| Formula | Space group | Case | Method | Remark | Result | experiment |
|---|---|---|---|---|---|---|
| Nb2SeTe3 | - | 2D form | PBEsol | - | work function Φ 5.12 eV | - |
| Zn2SSe | Pmc21 | (010) surface, 20.2 Å film | PBEsol | - | surface energy per unit area 0.40 J/m^2 | - |
| Mg2BiSb3O12 | No. 35 | - | r²SCAN+D3(BJ) | - | orientationally averaged effective hole mass (harmonic average) 1.558 m₀; formation energy referenced to the P42/mnm phases of MgBi2O6 and MgSb2O6 4.009 meV atom⁻¹ | - |
| PbSiGeC | No. 24 | - | PET-OMat-S (machine-learned potential) | - | enthalpy of formation 0.60 eV/atom | - |
| TiSnSe4 | No. 10 | 2D form, 1 monolayer | LDA | - | work function Φ 5.95 eV | - |
| NbVO5 (100) | No. 31 | 7.4 Å thick film | r2SCAN | - | ionization potential (IP) 7.31 eV | - |
| In2AlN3 | No. 156 | neutral antisite In on the Al sublattice (site 1 of 2), 36-atom simulation cell | HSE06@PBE | - | calculated largest energy gap near the Fermi level 1.200 eV; calculated HOMO-LUMO gap 1.200 eV | - |
| hexagonal GeO2 (0001) | - | 7.6 Å thick film | PBE | - | calculated energy gap 2.51 eV | bulk GeO2 (hexagonal, quartz type, P3121): band gap = 6.6 eV |
| K2Se3 | No. 36 | - | PBEsol | doubtful | total (electronic + ionic) dielectric constant 12.4 | - |
| Ti2NbMoN4 | P3m1 | neutral N vacancy (next to 6 Ti), 32-atom cell, from the pure elements | PBE | - | E_f 3.32 eV | - |
| FeNi2 | No. 139 | substitutional Cr on the Fe site, site fraction 1/9 | PBE | doubtful | a-axis lattice constant 2.505 Å; lattice parameter c 10.66 Å; ⟨d⟩ from the doped site to its 12 NNs 2.505 Å; volumetric strain based on volume per atom -0.330 % | - |
| NbSnS4 | No. 10 | neutral Sn interstitial, 24-atom simulation cell | PBE+D3(BJ) | - | D(E) averaged from about 0.4 eV below to about 0.4 eV above E_F 0.340 states/eV per atom | - |
| Sr2TiSnO6 | No. 87 | - | PBE0 | - | calculated energy gap 5.26 eV | - |
| Y2CeH9 | No. 164 | neutral H-site vacancy (next to 1 Ce, 10 H and 3 Y), 36-atom simulation cell | PBEsol | - | largest local magnetic moment (spin contribution) 0.821 μ_B | - |
| epsilon-TiO (10-11) | - | 9.5 Å thick film | r2SCAN | doubtful: it includes the strain energy of another functional's geometry | surface energy per unit area 1.73 J/m^2 | - |
| TiZr (100) | No. 59 | 10.7 Å thick film | EAM (force field) | - | surface energy per unit area 1.56 J/m^2 | - |
| LiHg3 | P63/mmc | (0001) surface, 7.1 Å film | LDA | - | D(E) averaged from about 0.2 eV below to about 0.2 eV above E_F 0.401 states/eV per atom | - |
| SnGe2N4 | No. 74 | neutral Ge-site vacancy (6-fold site), 28-atom supercell, referenced to the pure elements | PBE | doubtful | E_f 6.31 eV | - |
| Na2Mg2SbAs (110) | No. 51 | 6.7 Å thick film | PBEsol | - | electron affinity (EA) 3.65 eV | - |
| InAl2P2As (100) | No. 44 | 4.0 Å thick film | PBE0@PBE | - | ionization potential (IP) 6.50 eV | - |
| In4NPAs2 | No. 160 | neutral P-site vacancy, 32-atom supercell, referenced to the pure elements | PBEsol | - | E_f 1.81 eV | - |
| Si2CGe (11-20) | No. 160 | 6.9 Å thick film | PBEsol | - | work function Φ 4.53 eV | - |
| CuAu-ordered AlInAs2 | - | - | PET-OMAD-S (machine-learned potential) | - | bulk modulus 60 GPa | - |
| HfTaB2 | P4/mmm | (110) surface, 9.3 Å film | r²SCAN+rVV10 | - | D(E) averaged from about 0.2 eV below to about 0.2 eV above E_F 0.543 states/eV per atom | - |
| beta-GaS | - | 2D form, 2-layer | PBE+D3(BJ) | - | electron affinity (EA) 3.84 eV | - |
| layered α-LiAlO2 | - | - | PBE | - | cell volume per atom 8.3 Å3/atom | LiAlO2 (P41212): volume = 10.43 Å³/atom (345 K, diffraction) |
| RbNaF2 | No. 123 | - | AM05 | doubtful: the cell and its end members may not have kept one structure | formation energy referenced to the Fm-3m phases of NaF and RbF 126.3 meV atom⁻¹ | - |
| InBP2 | R3m | neutral P vacancy (4-fold site), 28-atom cell, from the pure elements | PBEsol | - | E_f -0.45 eV | - |
| FeOCl | Pmmn | - | rVV10 | not the ground state | a-axis lattice constant 3.319 Å; b 3.725 Å; lattice parameter c 7.797 Å; ρ_calc 3.697 g cm⁻³; mean nearest-neighbour (NN) spacing 2.059 Å; average interlayer distance d 7.797 Å | a = 3.79 Å (on the paper's own axes), density = 3.606 g/cm³ (single crystal, X-ray density) |
| Ba3SrCa2Mo2O12 | No. 115 | - | PET-OMAD-S (machine-learned potential) | doubtful: the cell and its end members may not have kept one structure | formation energy referenced to the Fm-3m phases of Ba2CaMoO6 and Sr2CaMoO6 0.952 meV atom⁻¹ | - |
| ScAl2InO6 | No. 146 | neutral Al-site vacancy (site 2 of 2), 40-atom simulation cell | r2SCAN | - | total magnetic moment per cell 3 μ_B; largest local magnetic moment (spin contribution) 0.500 μ_B | - |
| BaSrZrSnO6 | I-4 | - | PBE | - | cell volume per atom 14.4 Å3/atom | - |